Calculations on Bi₂O₃ [Fdd2, #43] with r2SCAN meta-GGA yield a volume of 18.8 Å³ per atom. In the lab, Bi2O3 (P-421c) shows a volume of 16.88 Å³/atom (diffraction).
With r2SCAN+U, we obtain for Cu₂CrO₅ [I4₁/a, #88] a density of 4.71 g/cm³ and an energy above competing phases of 64 meV/atom.
With r2SCAN meta-GGA, we obtain for Ta₁₅MnC₁₆ [Im3̄m, #229] a volume of 11.1 Å³ per atom.
With r2SCAN+rVV10, we obtain for MgNb₂Se₄ [Pnnm, #58] (no spin) a density of 6.11 g/cm³ and a cohesive energy of 4.90 eV/atom.
With r2SCAN+rVV10, we obtain for chalcopyrite MgSiN₂ a bulk modulus of 190 GPa. In the lab, MgSiN2 (Pna21) shows a bulk modulus of 184 GPa (powder).
Calculations on CaVO3F [Pmn21] (no spin) with r2SCAN meta-GGA yield a calculated least direct gap of 3.23 eV.
Calculations on Ca3AsP [R3c] with r2SCAN meta-GGA yield a volume of 29.9 Å³ per atom.
With r2SCAN+U, we obtain for RbLiFe₂O₄ [R3, #146] a formation energy of -1.83 eV per atom.